DFT results

Within r2SCAN, a thin film exposing the (100) face of TiGeO4 (ca. 9 Å thick, in the ordered crystal's own setting, outermost Ti sites occupied by Hf) is found to have a valence band maximum below the vacuum level of 6.59 eV.
LaIn3Bi2(001) surface (C2/c, monoclinic) (4.6 Å slab) was studied in r2SCAN, where its valence band maximum below the vacuum level equals 4.23 eV.
In experiments on BaCuSeF (P4/nmm), the ionisation energy is 5.17 eV (film, XPS/UPS). Within LDA, BaCuSeF(100) surface (P4/nmm, tetragonal) (4.2 Å slab) is found to have a valence band maximum below the vacuum level of 3.96 eV.
The (10-10) surface of Cs2LaAgI6 (P-3m1) (21.7 Å film) was studied in r2SCAN, where its valence band maximum below the vacuum level equals 5.30 eV.